Lattice constant a, by material and method

YbC6 (P63/mmc). Experiment gives 4.32 Å (powder X-ray diffraction). Calculations give 4.324 Å with PBEsol.

YLiSi (P-62m). Measurements give 7.023 Å (Fe2P type). Calculations give 6.938 Å with PBEsol.

AgBiP2Se6 (R-3). Experiment gives 6.644 Å (powder X-ray diffraction). Calculations give 6.751 Å with PBE, 6.71 Å with HSE06, 6.679 Å with optB86b-vdW, 6.709 Å with r²SCAN and 6.674 Å with vdW-DF3-opt2.

double perovskite Cs2NaYBr6. Experiment gives 11.3 Å, 11.301 Å (elpasolite (cubic K2NaAlF6 type), powder X-ray diffraction) and 11.305 Å (diffraction). Calculations give 11.23 Å with PBEsol and 11.33 Å with r²SCAN.

LuCuSi (P63/mmc). In the lab it is 4.13 Å (diffraction). Calculations give 4.065 Å with PBEsol and 4.061 Å with r²SCAN.

KRu4O8 (I4/m). Experiment gives 9.885 Å (diffraction) and 9.86 Å (powder, X-ray diffraction). Calculations give 9.94 Å with PBE.

Ni3Se4 (Fd-3m). Measurements give 9.94 Å (X-ray diffraction). Calculations give 9.925 Å with r²SCAN.

fresnoite-type Sr2TiSi2O8. In the lab it is 8.32 Å (293 K, diffraction). Calculations give 8.514 Å with PBE.